Crystal, Space group, Case, Functional, Remark, Result, experiment
P-AuBr, -, under biaxial strain of -2.4% in the (001) plane, PBE+D3(BJ), -, lattice parameter a 4.104 Å; c 12.72 Å; density 8.584 g/cm³; avg. NN distance r_NN 2.499 Å; minimum first-shell coordination distance d_min of Br 2.499 Å; longest Br–X distance (X = first-shell neighbor) 2.499 Å, "unstrained AuBr (P42/ncm): a = 4.296, c = 12.146 Å (diffraction); unstrained AuBr (phase not stated): density 7.9 g/cm³"
SrCaTi2O6, "P4/mmm, #123", fixed SrCaZr2O6 cell, PBE, -, avg. NN distance r_NN 2.237 Å; average of the 6 shortest interatomic distances from the Ti site 2.078 Å, -
Ge5Si3, "R3m, #160", +2.25% uniaxial strain parallel to [0001], SevenNet-0 (machine-learned potential), -, cell volume per atom 22 Å3/atom, -
HgBe7Te8, "Pm, #6", -, HSE06@PBE, -, computed energy gap 1.9 eV, -
Zr2TiN3, "P-3m1, #164", under biaxial strain of -1.5% in the (0001) plane, PBEsol, -, lattice parameter a 3.101 Å; c 7.781 Å; density 6.978 g/cm³; avg. NN distance r_NN 2.194 Å; minimum first-shell coordination distance d_min of Ti 2.142 Å; longest Ti–X distance (X = first-shell neighbor) 2.142 Å, -
SbGaSe2Te, "C2/m, #12", under biaxial strain of +3% in the (100) plane, r2SCAN+D3(BJ), doubtful, DOS near E_F (about ±0.2 eV) 0.242 states/eV per atom; E_strain 12.21 meV per atom, -
NbMoN2, "P-3m1, #164", -, AM05, -, formation enthalpy -1.1 eV/atom, -
TiGeC2, "P3m1, #156", -, GW (G0W0@PBE), -, computed energy gap 1.9 eV, -
Cd2BiAsTe6, P31m, -, PBE, -, cell volume per atom 33 Å3/atom, -
K3SbS4, "I-43m, #217", -, PBE+D4, -, cell volume per atom 29 Å3/atom, K3SbS4 (Cmc21): volume 29.12 Å³/atom (diffraction)
PbSnSb2, R3m, at 1 GPa, vdW-DF-C09, -, cell volume per atom 39 Å3/atom, -
Ba4InNbO8, "C2/m, #12", 6 GPa, MACE-MPA-0 (machine-learned potential), -, cell volume per atom 16 Å3/atom, -
Mn2PF, "R-3m, #166", -, PBEsol, not the ground state, net magnetization 1.8 Bohr magnetons per atom, -
Ag2In2Si, "Cm, #8", -, LDA, doubtful: it includes the strain energy of another functional's geometry, formation enthalpy 0.2 eV/atom, -
FeCoNi2, Fm-3m, -, r2SCAN+rVV10, -, DOS near E_F (about ±0.2 eV) 0.827 states/eV per atom; average v_F 3.919 10⁵ m/s; spin polarization around the Fermi energy -67.47 %; maximum local spin moment 3.071 Bohr magnetons, -
rhombohedral BiFeO3, -, -1% uniaxial strain parallel to [11-20], PBE, not the ground state, net magnetization 0.8 Bohr magnetons per atom, "BiFeO3 (perovskite): saturation moment per atom 0.01 μB (in a saturating field, 5 K, weak ferromagnetism of canted antiferromagnet, epitaxial film, SQUID magnetometry)"
beta-Sn3N4, -, -, PBE, -, Hill shear modulus 34.73 GPa; Young's modulus E in the Hill approximation 94.00 GPa; C11 142.7 GPa; C12 96.23 GPa; C13 63.38 GPa; C33 239.8 GPa, "Sn3N4 (γ, spinel, Fd-3m): shear modulus 64 GPa (nanoindentation)"
SnGe5, C2/m, +1% biaxial strain in the (001) plane, GFN1-xTB (tight binding), -, cell volume per atom 26 Å3/atom, -
K4Pd3AuPb4, "C222, #21", -, SevenNet-0 (machine-learned potential), -, bulk modulus K 29 GPa, -
InGaN2, "P-4m2, #115", under biaxial strain of -3% in the (001) plane, GFN1-xTB (tight binding), -, cell volume per atom 14 Å3/atom, -
PbSnO2, Pma2, -, rev-vdW-DF2, -, formation enthalpy -1.3 eV/atom, -
ZrMoN2, "P-3m1, #164", -, LDA, -, cell volume per atom 11 Å3/atom, -
NbSTe, "P6_3mc, #186", -, rev-vdW-DF2, -, DOS near E_F (about ±0.2 eV) 1.114 states/eV per atom, -
NaMn7O7F, "P3m1, #156", +1.6% uniaxial strain parallel to [0001], PBE0, not the ground state, net magnetization 2.2 Bohr magnetons per atom, -